First-principles data

* Hf₃TiO₈(010) surface [No. 71], slab thickness = 10.1 Å: DFT (PBEsol) average nearest-neighbor distance 1.955 Å, z_max − z_min of the slab's atomic positions 9.370 Å, min. internuclear distance 1.847 Å
* AlNbN₂(112̄0) surface [No. 166], slab thickness = 7.2 Å: DFT (r2SCAN) D(E) averaged from about 0.2 eV below to about 0.2 eV above EF 0.306 states/eV per atom
* Zr [No. 63], -1.5% biaxial strain in the (101̄0) plane: DFT (PBE) D(E) averaged from about 0.4 eV below to about 0.4 eV above EF 1.114 states/eV per atom
* GaInO₃ [No. 161], lead substituting for indium (Pb_In), dopant: Pb, 25%: DFT (PBEsol) (remark: doubtful: the moment doesn't fit the electron count, so bands are partly filled on this k-mesh) net spin magnetisation per cell 0.873 μ_B, highest spin magnetic moment among all atomic sites 0.189 μ_B
* Pt, neutral nitrogen interstitial (Nᵢ), 27 atoms/cell: DFT (PBE) (remark: doubtful) D(E) averaged from about 0.4 eV below to about 0.4 eV above EF 1.331 states/eV per atom
* Ag₃Cd(0001) surface [No. 194], slab thickness = 9.6 Å: RPBE (remark: doubtful) D(E) averaged from about 0.2 eV below to about 0.2 eV above EF 0.311 states/eV per atom
* YB₆ [No. 221], neutral carbon interstitial (Cᵢ), 28 atoms/cell: DFT (PBEsol) maximum displacement of a host atom from its unrelaxed position 0.519 Å
* ScCu2AlO4 [C2/m], (010) surface, 7.6 Å film: DFT (LDA) (remark: doubtful: it includes the strain energy of another functional's geometry) surface energy γ 1.22 J m⁻²
* SnGeSe₃S, 2D sheet: DFT (PBEsol) enthalpy of mixing from the two-dimensional end members SnGeSe₄ and SnGeS₄ of the same structure type 0.640 meV atom⁻¹
* Li2AlGaO4 [Pc]: SevenNet-l3i5 (machine-learned potential) speed of sound (shear waves, polycrystal) 3.852 km s⁻¹, θD from the mean sound velocity 576.2 K
* rutile SnO2 [P42/mnm], (100) surface, 7.2 Å film: HSE06@PBE valence band maximum below the vacuum level 9.16 eV; vs observed: SnO2 (rutile, P42/mnm): ionisation energy = 8.5 eV
* C [No. 166], neutral lithium interstitial (Liᵢ), 36-atom host supercell, chemical potentials taken from the elemental phases: r2SCAN+rVV10 (remark: doubtful: it includes the strain energy of another functional's geometry) formation enthalpy -0.78 eV
* Nb₂MoN₃ [No. 187], tantalum substituting for niobium (Ta_Nb), 1 out of 8: DFT (PBEsol) a 2.911 Å, cell parameter along the c axis 8.503 Å, mean dopant-site bond length (CN = 6) 2.200 Å, lattice volume change on a per-atom basis 0.040 %
* Sc₅InN₆ [No. 65], germanium substituting for nitrogen (Ge_N) (site 3 of 4), 1 out of 12: DFT (LDA) (remark: doubtful: it includes the strain energy of another functional's geometry) substitutional energy 6.59 eV
* SnS [Pnma], (010) surface, 8.0 Å film: MS2 EA 4.02 eV; vs observed: SnS (Pnma): electron affinity = 3.65 eV (single crystal, 300 K, XPS and IPES)
* ZrCuSiP(100) surface [No. 129], slab thickness = 3.6 Å: DFT (PBEsol) workfunction 4.68 eV